Simulation summary

* ordered AlAs$_{0.5}$P$_{0.5}$ (010) surface (No. 26), slab thickness = 13.6 Å: PBE+D3(BJ) computed band gap 1.38 eV
* CsYHgSe3 (Cmcm): PBE0@PBE computed band gap 2.97 eV [measured: band gap = 2.54 eV (single crystal, (001) face, single-crystal optical absorption)]
* low cristobalite (SiO$_2$): HSE06@PBE computed band gap 7.43 eV [measured: SiO2 (amorphous, fused silica): band gap = 9.0 eV (298 K)]
* 4H-SiC (10$\bar{1}$0) surface, hydrogen-terminated film, 8.0 Å thick: HSE03 computed band gap 3.53 eV [measured: bulk SiC (4H, P63mc): band gap = 3.3 eV (approximate)]